DFT results

SnAgAu2 (No. 187) by GGA-PBEsol => volume 21 Å³ per atom
Al3NiAgIr (No. 99) by GGA-PBEsol => resistivity times mean free path, ρλ (in the basal plane) 15.93 10⁻¹⁶ Ω m², resistivity times mean free path, ρλ (along c) 12.70 10⁻¹⁶ Ω m², Poisson's ratio (Hill average) 0.310, longitudinal speed of sound in a polycrystal 5.303 km/s, transverse speed of sound in a polycrystal 2.782 km/s, elastic Debye temperature 387.2 K
Ga3P2N (No. 119) by PET-MAD-S 1.6 (machine-learned potential) => mean lattice thermal conductivity at 300 K 31.63 W/(m K), lattice thermal conductivity across the c axis at 300 K 32.80 W/(m K), mean lattice thermal conductivity at 300 K with a single isotope of each element 32.67 W/(m K)
antifluorite dimagnesium germanide by HSE06+D3(BJ) => calculated smallest direct gap 1.769 eV [experiment: smallest direct gap = 1.64 eV (antifluorite, E0 transition at k = 0, tentative assignment, electroreflectance)]
ZrC2 (No. 191), lattice parameters set to ZrB2 values by GGA-PBEsol => density of states within about 0.2 eV of the Fermi level 0.311 states/eV per atom, mean Fermi velocity 8.186 10⁵ m/s, Drude plasma energy (mean over directions) 7.998 eV, Drude plasma energy (in the basal plane) 8.450 eV, Drude plasma energy (along c) 7.007 eV, resistivity times mean free path, ρλ (mean over directions) 7.101 10⁻¹⁶ Ω m²
wurtzite boron monophosphide by r²SCAN+D3(BJ) => volume 11 Å³ per atom [experiment: BP (F-43m): volume = 11.68 Å³/atom (diffraction)]
Zn3Hf (No. 225) by r²SCAN (remark: without LO-TO splitting) => highest zone-center phonon frequency 188 cm⁻¹
Sr2CaNBi (No. 123) by PBE0 (remark: doubtful: it includes the strain energy of another functional's geometry) => energy of mixing from Ca3NBi and Sr3NBi in the Pm-3m structure 14.24 meV/atom
boron nitride (No. 216), ε_biax = -2% in the (001) plane by GW (G₀W₀@PBE) => calculated band gap 5.8 eV [experiment: unstrained BN (zincblende, F-43m): band gap = 6.4 eV (300 K, indirect)]
Y3Mg2Tl (P-3m1) by LAK => density of states within about 0.4 eV of the Fermi level 0.683 states/eV per atom
half-Heusler SnAuMg by WC => volume 22 Å³ per atom [experiment: volume = 21.95 Å³/atom (diffraction)]
rock-salt calcium sulphide (No. 225), ε_biax = +0.8% in the (111) plane by PET-OMat-S (machine-learned potential) => mean lattice thermal conductivity at 300 K 20.68 W/(m K), lattice thermal conductivity across the c axis at 300 K 20.71 W/(m K), lattice thermal conductivity along the c axis at 300 K 20.62 W/(m K), mean lattice thermal conductivity at 300 K with a single isotope of each element 22.02 W/(m K)
α-calcium difluoride, ε_biax = -1.5% in the (001) plane by GGA-PBEsol => calculated band gap 7.3 eV [experiment: unstrained CaF2 (Fm-3m): band gap = 12.0 eV]
scheelite strontium tungsten oxide by LDA => volume 14 Å³ per atom
InGa2N3 (No. 156) by GGA-PBE => hole mass (harmonic mean over directions) 0.234 m_e
hexagonal close-packed yttrium by GGA-PBE => resistivity times mean free path, ρλ (along c) 6.162 10⁻¹⁶ Ω m², shear modulus (Hill average) 25.67 GPa, Young's modulus (Hill average) 63.94 GPa, elastic constant C11 76.66 GPa, elastic constant C12 25.97 GPa, elastic constant C13 22.84 GPa [experiment: shear modulus = 25.8 GPa (hcp), Young's modulus = 64.8 GPa (hcp), C11 = 78 GPa, C12 = 28.5 GPa (hexagonal, single crystal, 298 K, adiabatic), C13 = 20 GPa]
NaCl-type strontium sulphide, ε_biax = +0.75% in the (001) plane by PBE+D3(BJ) => hole mass (harmonic mean over directions) 0.537 m_e, energy relative to the unstrained cell 0.963 meV/atom, mean in-plane stress, positive in tension 0.974 GPa
AlGaN2 (No. 160) by mBJ => calculated band gap 3.7 eV
MoTa3 (No. 123) by EAM (force field) => volume 17 Å³ per atom
Cu3Au-type Pt3Sc by GGA-PBEsol => density of states within about 0.2 eV of the Fermi level 0.658 states/eV per atom, mean Fermi velocity 3.988 10⁵ m/s, Drude plasma energy (mean over directions) 4.869 eV, resistivity times mean free path, ρλ (mean over directions) 10.28 10⁻¹⁶ Ω m²
gallium(III) arsenide by GGA-PBEsol => bulk modulus 70 GPa [experiment: bulk modulus = 75.3 GPa (298 K, adiabatic)]
B1 scandium monophosphide by CHGNet 0.3.0 (machine-learned potential) => bulk modulus 73 GPa
cubic scandium mononitride, P = 3 GPa by PET-OMAD-S (machine-learned potential) => bulk modulus 204 GPa [experiment: ScN (Fm-3m): bulk modulus = 221 GPa (powder, synchrotron XRD in a diamond anvil cell to 53.9 GPa)]
HgMgS2 (No. 115) by GGA-PBEsol => bulk modulus 58 GPa